With GGA-PBEsol, we obtain for Al5PAs3Sb (#8) an E_form of -0.4 eV atom⁻¹.
Calculations on NaMgHBr2 (Pmmm) with r2SCAN meta-GGA yield a me* of 0.38 mₑ.
Calculations on ruthenium chromium cobalt silicide (RuCrCoSi) (#216) with GGA-PBEsol yield a ρ of 8.482 g/cm3, a ⟨dNN⟩ of 2.481 Å, a cell parameter a of 5.729 Å and a mean Cr-site bond distance (CN = 8) of 2.481 Å.
When SiC (P63mc) is measured, the density is 3.217 g/cm³ (green abrasive grain, 99.5% SiC). With GGA-PBEsol, we obtain for silicon carbide (#8) a ρ of 3.024 g/cm3, a ⟨dNN⟩ of 1.784 Å, a cell parameter a of 10.03 Å, a unit-cell edge length b of 2.913 Å, a unit cell dimension c of 6.076 Å and a β (conventional cell) of 97.01 degrees.
With GGA-PBE, we obtain for Al3GaPSbAs2 (#38) (under biaxial strain of +3.6% in the (001) plane, other dimensions fixed) a ⟨dNN⟩ of 2.520 Å, a smallest first-neighbour distance of aluminum of 2.473 Å and a distance from Al to its farthest first-shell neighbor of 2.687 Å.
Experiment gives InSe (hexagonal) a hole mass of 0.5 m_e (in the basal plane). Calculations on beta-indium monoselenide (#194) with DFT-LDA (remark: doubtful: the gap is so narrow that the bands may be inverted) yield a hole effective mass (harmonic mean over directions) of 0.067 mₑ.
With GGA-PBEsol, we obtain for hafnium zirconium niobium oxide (Hf2ZrNbO8) (#21) a density of electronic states g(E) within roughly 0.4 eV on either side of the Fermi level of 0.495 states/eV per atom.
Calculations on CoHfTa2O8 (P2) with PBE+U yield a magnetic moment of 0.2 μB per atom.
Calculations on InB7N8 (Imm2) with PET-OMat-S (machine-learned potential) (remark: doubtful: it includes the strain energy of another functional's geometry) yield an E_form of -0.5 eV atom⁻¹.
Experiment gives MgF2 (P42/mnm) a band gap of 12.4 eV (reflectance). Calculations on rutile MgF2 (P42/mnm) with WC yield a calculated band-gap energy of 7.0 eV.
With GW (G0W0@PBE), we obtain for Mo2SSe2Te (#156) ((0001)-plane biaxial strain: -0.8%) a calculated min. direct gap of 1.271 eV.
With SevenNet-l3i5 (machine-learned potential), we obtain for LiFe6SnGe3 (R3m) (-1.6% biaxial strain in the (0001) plane) a strain energy Es of 4.014 meV per atom and a mean biaxial stress (tension positive) of -3.074 GPa.
Calculations on PrNi2Cd2Al8 (Cmcm) with GGA-PBE yield an E_form of -0.3 eV atom⁻¹.
Calculations on InAl2P3 (P3m1) (at 8 GPa) with GGA-PBE yield a volumetric strain of -8.556 %.
With GGA-PBEsol, we obtain for PbSiP2 (#156) an E_form of 0.1 eV atom⁻¹.
With GGA-PBEsol, we obtain for Cu3O2Se (#187) (P = 5 GPa) a cell parameter a of 3.413 Å, a unit cell dimension c of 15.23 Å, a ρ of 6.520 g/cm3 and a ⟨dNN⟩ of 1.917 Å.